{"formula": "cubic YFe2", "sg": "Fd-3m, No. 227", "xc": "DFT-PBE", "net magnetic moment [μB per atom]": 0.98, "experiment": "saturation moment per atom = 1 μB (10 K, saturation magnetisation)"}
{"formula": "orthorhombic CoNi3B2", "sg": "Fmm2, No. 42", "xc": "optB86b-vdW", "net magnetic moment [μB per atom]": 0.12}
{"formula": "orthorhombic EuCrBC", "sg": "Pmmn, No. 59", "xc": "PBE+U", "net magnetic moment [μB per atom]": 1.76}
{"formula": "NiCu", "sg": "P4/nmm", "xc": "DFT-PBEsol", "remark": "doubtful", "net magnetic moment [μB per atom]": 0.18}